Task: estimate the BLYP result for NbCu2Al (Fm-3m).
Answer: DOS near E_F (about ±0.2 eV) 0.747 states/eV per atom and mean Fermi speed 2.924 10⁵ m/s

Q: What does DFT-r2SCAN give for WSi (Pm-3m)?
A: The DOS near E_F (about ±0.2 eV) is 1.060 states/eV per atom, the mean Fermi speed is 4.826 10⁵ m/s, the direction-averaged Drude plasma frequency is 8.187 eV and the mean ρ_0 × λ over crystal directions is 4.521 10⁻¹⁶ Ω m².

Q: What does TPSS give for Nowotny–Juza lithium zinc arsenide (-2% (001) biaxial strain)?
A: The strain energy per atom is 7.901 meV/atom and the average in-plane stress (tensile positive) is -2.524 GPa.

Q: What does DFT-PBE give for HfTa₂C₃ (P3̄m1)?
A: The DOS near E_F (about ±0.2 eV) is 0.260 states/eV per atom.

Task: estimate the DFT-PBEsol result for alpha-elemental tantalum (4.5 GPa).
Answer: a 3.259 angstrom, ρ 17.36 g/cm^3, mean nearest-neighbour (NN) spacing 2.822 angstrom, shortest Ta–neighbor distance in the first coordination shell 2.822 angstrom, distance from Ta to its farthest first-shell neighbor 2.822 angstrom and volume change -2.025 %
When Ta (Im-3m) at ambient pressure is measured, a = 3.303 Å (293 K, X-ray diffraction) and the density is 16.6 g/cm³ (bulk).

Task: estimate the rSCAN result for K₄HBr₃ (Pm3̄m).
Answer: effective mass of electrons 0.83 m0

Q: What does HSE06@PBE give for rocksalt lithium chloride?
A: The computed bandgap energy is 7.88 eV.
Experiment gives it a band gap of 9.5 eV (approximate, exciton absorption not clearly separated, optical absorption).

Task: estimate the DFT-PBEsol result for hexagonal close-packed osmium (6 GPa).
Answer: bulk elastic modulus 464 GPa
As measured, Os (hcp, P63/mmc) at ambient pressure has a bulk modulus of 373 GPa.

Q: What does HSE06@PBE give for wurtzite cadmium(II) selenide (P6₃mc) (-3% (0001) biaxial strain)?
A: The computed smallest direct gap is 1.361 eV.
In experiments on unstrained CdSe (α, P63mc), the band gap is 1.74 eV (298 K).

Q: What does DFT-PBEsol give for WMoSi (R3m)?
A: The formation energy is 0.14 eV/atom.

Task: estimate the PET-OMAD-S (machine-learned potential) result for LiGaSb (P6₃/mmc) (remark: without LO-TO splitting).
Answer: ω_max(Γ) 330 cm⁻¹

Task: estimate the DFT-r2SCAN result for rocksalt titanium(IV) carbide (Fm3̄m) (+1.6% biaxial strain in (001), no Poisson relaxation).
Answer: DOS near E_F (about ±0.2 eV) 0.131 states/eV per atom, direction-averaged Drude plasma frequency 3.745 eV, bare in-plane plasma frequency ω_p,ab 3.749 eV, c-axis unscreened plasma energy 3.737 eV, mean ρ_0 × λ over crystal directions 24.00 10⁻¹⁶ Ω m² and in-plane ρ_0 × λ (⊥ c) 24.17 10⁻¹⁶ Ω m²

Task: estimate the GFN1-xTB (tight binding) result for zincblende boron monophosphide (+1.5% axial strain in the [111] direction).
Answer: strain energy per atom 2.957 meV/atom and uniaxial normal stress (compression negative) 5.244 GPa

Q: What does PET-OMAD-S (machine-learned potential) give for AlB2-type ScB2 (P6/mmm) (at 10 GPa) (remark: without LO-TO splitting)?
A: The ω_max(Γ) is 824 cm⁻¹.

Q: What does DFT-PBEsol give for In₂GaN₃ (P3̄m1) (+2% (0001) biaxial strain)?
A: The a is 3.248 angstrom, the c-axis length is 7.752 angstrom, the ρ is 8.004 g/cm^3, the mean nearest-neighbour (NN) spacing is 2.256 angstrom, the shortest Ga–neighbor distance in the first coordination shell is 2.202 angstrom and the distance from Ga to its farthest first-shell neighbor is 2.202 angstrom.

Task: estimate the DFT-PBE result for KH (Fm-3m) (remark: without LO-TO splitting).
Answer: ω_max(Γ) 438 cm⁻¹

Q: What does GW (G₀W₀@PBEsol) give for 2H-carborundum (P6₃mc)?
A: The computed bandgap energy is 3.14 eV.
When SiC (P63mc) is measured, the band gap is 3.3 eV (2H, indirect).

Q: What does DFT-PBEsol give for MgZnSe₂ (P3m1) (-1.5% (0001) biaxial strain)?
A: The effective mass of electrons is 0.13 m0.

Q: What does optB88-vdW give for RuAlN₂ (P4̄m2)?
A: The DOS near E_F (about ±0.2 eV) is 0.689 states/eV per atom, the mean Fermi speed is 2.427 10⁵ m/s, the spin polarization near the Fermi level is -55.56 % and the largest single-site spin moment (m_max) is 0.375 μ_B.

Task: estimate the PET-OMAD-S (machine-learned potential) result for WSiN₂ (P3m1).
Answer: C44 120.4 GPa, Voigt-Reuss-Hill Poisson ratio ν_VRH 0.286, longitudinal wave speed c_L in a polycrystal 6.885 km s⁻¹, speed of sound (shear waves, polycrystal) 3.769 km s⁻¹ and Debye temperature derived from elastic moduli 573.3 K

Q: What does DFT-r2SCAN give for Zr₂Ni (I4/mcm)?
A: The DOS near E_F (about ±0.2 eV) is 0.932 states/eV per atom, the direction-averaged Drude plasma frequency is 3.080 eV, the bare in-plane plasma frequency ω_p,ab is 3.293 eV, the c-axis unscreened plasma energy is 2.601 eV, the mean ρ_0 × λ over crystal directions is 14.49 10⁻¹⁶ Ω m² and the in-plane ρ_0 × λ (⊥ c) is 13.32 10⁻¹⁶ Ω m².

Task: estimate the DFT-r2SCAN result for HfWAlC (P6̄m2).
Answer: a 3.119 angstrom, c-axis length 13.87 angstrom, ρ 11.41 g/cm^3 and mean nearest-neighbour (NN) spacing 2.344 angstrom

Q: What does DFT-PBEsol give for BaMg₂Sb₂ (C2/m)?
A: The V/N is 31.6 Å³ per atom.
As measured, BaMg2Sb2 (P-3m1) has a volume of 31.92 Å³/atom (diffraction).

Q: What does DFT-PBEsol give for ZrSiC₂ (R3m) (+0.75% axial strain in the [0001] direction)?
A: The effective mass of electrons is 0.49 m0.

Task: estimate the PBEsol on HSE06 bands + spin-orbit coupling result for cubic zinc monosulfide (strained +4.5% in shear between [001] and [110]).
Answer: one-third of the trace of the electron mobility tensor at 300 K 450.5 cm²/(V s) and μ_p at 300 K (isotropic average) 73.12 cm²/(V s)
In the lab, unstrained ZnS (zincblende, F-43m) shows an electron mobility of 165 cm²/(V s) (300 K, intrinsic). In the lab, unstrained ZnS (β, zincblende, F-43m) shows a hole mobility of 10 cm²/(V s).

Task: estimate the DFT-r2SCAN result for LaNbS₄ (C2/c).
Answer: harmonic mean of the directional hole effective masses 0.501 m0

Task: estimate the GW (G₀W₀@PBE) result for C (Fd-3m) (+0.8% biaxial strain in the (001) plane).
Answer: computed bandgap energy 5.19 eV
Experiment gives unstrained C (diamond, Fd-3m) a band gap of 5.6 eV.

Task: estimate the SevenNet-l3i5 (machine-learned potential) result for CuSn₃ (P4/mmm) (remark: doubtful: it relaxed to a cell whose proportions differ from the given one's by over 8%).
Answer: V/N 23.7 Å³ per atom

Task: estimate the DFT-r2SCAN result for hcp elemental magnesium (P6₃/mmc) (+1.5% (0001) biaxial strain) (remark: doubtful).
Answer: strain energy per atom 3.155 meV/atom

Task: estimate the HSE06@PBE result for B₂AsSb (R3m).
Answer: computed bandgap energy 1.24 eV

Task: estimate the HSE06@PBE result for rutile SnO2 (P42/mnm) (+3% biaxial strain in the (001) plane).
Answer: computed bandgap energy 2.44 eV
Experiment gives unstrained SnO2 (P42/mnm) a band gap of 3.6 eV (300 K, optical).

Q: What does DFT-PBEsol give for fcc copper (+3% axial strain in the [111] direction)?
A: The V/N is 11.5 Å³ per atom.
In experiments on unstrained Cu (Fm-3m), the volume is 11.58 Å³/atom (diffraction).